We ran BLYP on FeSeO4 in Cmcm (remark: not the ground state) and found that its magnetization M is 0.3 μB per atom. We ran DFT (PBEsol) on Mg2Mn3AlSe8 in R-3m, no. 166 (+1% biaxial strain in the (11-20) plane) and found that its magnetization M is 0.8 μB per atom. When Ir4Mn3Al in Im-3m is calculated with DFT (PBE), the magnetization M is 1.5 μB per atom. Experiment gives BaRuO3 (3C cubic perovskite, Pm-3m) at ambient pressure a saturation moment per atom of 0.16 μB. We ran hybrid DFT (HSE06) on cubic perovskite barium ruthenate (at 4 GPa) (remark: doubtful) and found that its magnetization M is 0.4 μB per atom. We ran DFT (LDA) on Cr2GaAs in P2_1, no. 4 (+6.75% shear strain between [100] and [010]) and found that its magnetization M is 0.2 μB per atom. When wolframite-type nickel(II) tungstate (spins alternating (100) planes) is calculated with BLYP, the magnetization M is 0.0 μB per atom. When V7SnO12 in P1, no. 1 is calculated with PBE+U, the magnetization M is 0.1 μB per atom. When MnFePd3Ni3 in P-4m2, no. 115 is calculated with DFT (PBEsol) (remark: doubtful), the magnetization M is 1.2 μB per atom. We ran DFT (PBE) on CoAg2Cu2 in R3m, no. 160 and found that its magnetization M is 0.3 μB per atom. We ran LAK on CrTi4NbN6 in P-3m1, no. 164 and found that its magnetization M is 0.2 μB per atom. When KCuVN2 in P-4m2, no. 115 (-2% uniaxial strain along [110]) is calculated with DFT (PBEsol), the magnetization M is 0.1 μB per atom. When iron digermanide (FeGe2) in Fmmm, no. 69 (+4.5% shear strain between [100] and [001]) is calculated with DFT (PBE), the magnetization M is 0.0 μB per atom. We ran DFT (r2SCAN) on manganese(II) tungstate (MnWO4) in P2/c, no. 13 (spins alternating (001) planes) and found that its magnetization M is 0.0 μB per atom. Measurements on NiCr2O4 (phase not stated) find a saturation moment per atom of 0.043 μB (saturation magnetisation at low temperature). We ran revPBE on nickel chromite (NiCr2O4) in Imma, no. 74 and found that its magnetization M is 0.0 μB per atom. In the lab, unstrained Fe0.5Ni0.5 (alloy, Fm-3m) shows a saturation moment per atom of 1.69 μB (experimental value quoted from Swartzendruber et al.). When NiFe in R-3m, no. 166 (+1% biaxial strain in the (0001) plane) is calculated with DFT (r2SCAN), the magnetization M is 1.7 μB per atom. When CrCo3Si4 in R3, no. 146 is calculated with DFT (PBEsol), the magnetization M is 0.1 μB per atom. We ran DFT (r2SCAN) on AgV6O15F in Amm2, no. 38 and found that its magnetization M is 0.0 μB per atom. When VPt2Te6 in C2/m, no. 12 is calculated with DFT (LDA), the magnetization M is 0.2 μB per atom. We ran DFT (PBEsol) on LiMg14FeO16 in P4/mmm and found that its magnetization M is 0.2 μB per atom. Experimentally, Ru2FeSn (Fm-3m) has a saturation moment per atom of 0.825 μB (Heusler, 77 K, in a field of 7 kOe). When Ru2FeSn in Fm-3m is calculated with DFT (PBE), the magnetization M is 1.0 μB per atom. When CoPdCu in P-3m1, no. 164 (-0.75% biaxial strain in the (0001) plane) is calculated with DFT (PBEsol), the magnetization M is 0.6 μB per atom. When Sr3FeN3 in P63/m is calculated with SCAN, the magnetization M is 0.0 μB per atom. Measurements on Fe0.5Co0.5 (Pm-3m) at ambient pressure find a saturation moment per atom of 2.42 μB (magnetization). We ran DFT (r2SCAN) on α′-CoFe (at 7.5 GPa) and found that its magnetization M is 2.4 μB per atom. When Co2Ni3Cu3 in P4mm, no. 99 (+2% biaxial strain in the (110) plane) is calculated with SCAN, the magnetization M is 0.7 μB per atom. When TiV2RuO6 in R3, no. 146 is calculated with PW91, the magnetization M is 0.4 μB per atom. When Ti2Cl3I3 in Pm, no. 6 (+2.25% uniaxial strain along [010]) is calculated with r2SCAN+rVV10, the magnetization M is 0.0 μB per atom. When BeCo in Pm-3m, no. 221 is calculated with PW91 (remark: doubtful), the magnetization M is 0.1 μB per atom. We ran DFT (PBE) on LaCo3NiB in P6/mmm and found that its magnetization M is 0.4 μB per atom. When titanium ditelluride (TiTe2) in Pa-3, no. 205 is calculated with DFT (r2SCAN), the magnetization M is 0.7 μB per atom. When SnReSe4 in P2/m is calculated with rev-vdW-DF2, the magnetization M is 0.1 μB per atom. When Mn3Al4O6F6 in I-43m, no. 217 is calculated with PBE+U, the magnetization M is 0.8 μB per atom. We ran DFT (PBEsol) on Sr2TiRuO6 in I4/m, no. 87 (+0.8% biaxial strain in the (001) plane) (remark: doubtful: the run may have ended in a false, metastable or unconverged electronic or spin state) and found that its magnetization M is 0.0 μB per atom.